Sr5CaO6 (space group C2/m) by DFT (r2SCAN) => cell volume per atom 16.6 Å^3/atom
Be2Sn2SbP3 (space group C2) by DFT (r2SCAN) => cell volume per atom 21.7 Å^3/atom
Mo7Cr (space group R-3m) by DFT (r2SCAN) => cell volume per atom 15.3 Å^3/atom
Ba3SiO5 (space group I4/mcm) by r2SCAN0 => cell volume per atom 16.5 Å^3/atom; vs lab value: volume 16.62 Å³/atom (diffraction)
BaIrAs (space group P2_13) by DFT (r2SCAN) => cell volume per atom 25.0 Å^3/atom
InGaTe (space group I4_1md) by DFT (r2SCAN) => cell volume per atom 32.9 Å^3/atom
Ni2ZnSb (space group Fm-3m) by DFT (r2SCAN) => cell volume per atom 13.6 Å^3/atom
PrThRh2 (space group Amm2) by DFT (r2SCAN) => cell volume per atom 23.1 Å^3/atom
Ga2Si3O9 (space group P6_3/mcm) by DFT (r2SCAN) => cell volume per atom 11.0 Å^3/atom
RaSm2W4O16 (space group C2/c) by hybrid DFT (HSE06) => cell volume per atom 14.7 Å^3/atom
Be36Si(CN2)35N2 (space group I-42m) by DFT (r2SCAN) => cell volume per atom 9.5 Å^3/atom
tetragonal Mo2B (space group I4/mcm) by DFT (r2SCAN) => cell volume per atom 12.1 Å^3/atom; vs lab value: volume 12.15 Å³/atom (diffraction)
LiSi2N3 (space group Cmc21) by DFT (r2SCAN) => cell volume per atom 9.7 Å^3/atom
LaGeSbO6 (space group P312) by hybrid DFT (HSE06) => cell volume per atom 13.2 Å^3/atom
Sr8GaHf7N16 (space group C2/m), no spin by r2SCANh => cell volume per atom 14.1 Å^3/atom
CaTaN2 (space group R-3m) by DFT (r2SCAN) => cell volume per atom 12.0 Å^3/atom
TlInS (space group P31m) by r2SCAN+rVV10 => cell volume per atom 27.0 Å^3/atom
Sr3Si2O7 (space group I4/mmm), NM calculation by DFT (r2SCAN) => cell volume per atom 11.1 Å^3/atom
Sr4As2O (space group I4/mmm) by r2SCAN+rVV10 => cell volume per atom 27.1 Å^3/atom
Ba2La3Ti3NbO15 (space group P3c1) by DFT (r2SCAN) => cell volume per atom 13.2 Å^3/atom
EuBiO2Br2 (space group P4mm) by r2SCAN+rVV10 => cell volume per atom 20.4 Å^3/atom
Rb2CuVS4 (space group Fddd) by DFT (r2SCAN) => cell volume per atom 26.9 Å^3/atom; vs lab value: volume 26.55 Å³/atom (293 K, diffraction)
Nd2Ni11BeGe8 (space group Amm2), no spin by DFT (r2SCAN) => cell volume per atom 13.8 Å^3/atom
Ca2AlTaO6 (space group P2_1/c) by hybrid DFT (HSE06) => cell volume per atom 11.1 Å^3/atom